| formula | space group | system | method | result | observed |
|---|---|---|---|---|---|
| monoclinic AlNbO4 (001) surface | - | 6.2 Å thin film | HSE06@PBE | theoretical Eg (direct) 5.750 eV | - |
| SrSnS2 | Pmn21 | (100) surface, 8.3 Å film | DFT-HSE06 | theoretical Eg (direct) 2.001 eV | - |
| monoclinic Na4GaI5 (010) surface | C2/m | 9.1 Å thin film | HISS | theoretical Eg (direct) 4.030 eV | - |
| K2CdSiTe4 | I-42m | (100) surface, 12.7 Å film | DFT-HSE06 | theoretical Eg (direct) 2.228 eV | - |
| orthorhombic InGa3AlP5 (100) surface | Imm2 | 5.9 Å thin film | DFT-HSE06 | theoretical Eg (direct) 1.246 eV | - |
| Na2InGaSe4 | I-4 | (100) surface, 6.7 Å film | DFT-HSE06 | theoretical Eg (direct) 2.242 eV | - |
| monoclinic In3Ga2P4Sb | Cm | - | HISS | theoretical Eg (direct) 1.424 eV; harmonic mean of the directional hole effective masses 0.198 m0 | - |
| Ag2SnTe3 | Cmc21 | (100) surface, 20.2 Å film | HISS | theoretical Eg (direct) 1.234 eV | - |
| rhombohedral ordered Cd0.75Zn0.25S (11-20) surface | R3m | 8.1 Å thin film | HISS | theoretical Eg (direct) 3.250 eV | - |
| orthorhombic In3Al2As3Sb2 | Imm2 | - | DFT-HSE06 | theoretical Eg (direct) 0.844 eV | - |
| monoclinic K2CdSbH | P2_1/m | - | rMS-RPBEl | theoretical Eg (direct) 1.041 eV | - |
| Pt3Sn2SeS9 | Cm | - | rev-vdW-DF2 | theoretical Eg (direct) 0.954 eV | - |
| monoclinic Sb6SeTe8 | C2/m | sheet, 1-layer slab | TASK | theoretical Eg (direct) 1.192 eV | - |
| Hg2Zn2STe3 | Cm | (010) surface, 10.8 Å film | DFT-PBEsol | theoretical Eg (direct) 0.919 eV | - |
| orthorhombic BiF3 | Cmcm | - | DFT-PBEsol | theoretical Eg (direct) 4.865 eV | - |
| Tl5BiSe4 | C2/m | (100) surface, 8.4 Å film | DFT-HSE06 | theoretical Eg (direct) 1.098 eV | - |
| tetragonal Li2AgAsS4 (100) surface | I-42m | 11.1 Å thin film | DFT-r2SCAN | theoretical Eg (direct) 1.565 eV | - |
| Ag2GeS3 | Cc | (010) surface, 6.0 Å film | r2SCAN+D3(BJ)-ATM | theoretical Eg (direct) 1.677 eV | bulk Ag2GeS3 (Cmc21): smallest direct gap 2.13 eV (powder, UV-vis diffuse reflectance) |
| BaTiF6 | - | (11-20) film, about 7 Å thick, with H for the outermost F | DFT-PBEsol | theoretical Eg (direct) 2.539 eV | - |
| monoclinic Pb2CdO2I2 | C2/m | sheet, 1-layer slab | r2SCAN+rVV10 | theoretical Eg (direct) 2.959 eV | - |
| SrScAgTe3 | P21/m | (010) surface, 8.5 Å film | HISS+SOC | theoretical Eg (direct) 2.255 eV | - |
| Cd2Zn3S2Se3 | R3m | (11-20) surface, 6.0 Å film | DFT-HSE06 | theoretical Eg (direct) 2.768 eV | - |
| rhombohedral AlCl3 | R-3 | sheet, 4 layers thick | HSE06+D3 | theoretical Eg (direct) 7.037 eV | - |
| Al5AsSb4 | Imm2 | (100) surface, 6.4 Å film | MS-PBEl | theoretical Eg (direct) 0.452 eV | - |